Formula; Symmetry; System; experiment; Method; Result
rock-salt NbC; Fm-3m; -; -; PW91; "N(E) within ~0.2 eV of EF 0.373 states/eV per atom; average Fermi velocity 7.980 10⁵ m/s"
GaN₈Sc₄Y₃; #47; -2% uniaxial strain along [100]; -; PET-MAD-S 1.6 (machine-learned potential); V/N 12 Å^3/atom
Au₂InSb; #11; -; -; DFT (PBE); formation energy per atom -0.1 eV atom⁻¹
ordered In₀.₂₅Ga₀.₂₅Al₀.₅As₀.₂₅Sb₀.₇₅; #6; -; -; r²SCAN+rVV10; calculated band gap Eg 0.4 eV
body-centered cubic silver; -; -; Ag (Fm-3m): volume 17.05 Å³/atom (293 K, diffraction); PET-OMat-S (machine-learned potential); V/N 18 Å^3/atom
ferroelectric orthorhombic hafnium oxide; -; -; HfO2 (phase not stated): band gap 5.6 eV; DFT-LDA; calculated band gap Eg 4.3 eV
2H-WSe2; P63/mmc; at 3 GPa; -; PET-OMAD-S+D3(BJ) (machine-learned potential); frequency of the lowest Γ-point optical mode (negative values denote imaginary frequencies) 35.81 cm^-1
MoO₉RuW; #99; +2% biaxial strain in the (110) plane, other dimensions held; -; DFT (PBEsol); "strain energy Es 13.93 meV per atom; average of the two in-plane principal stresses (tension taken as positive) 7.874 GPa"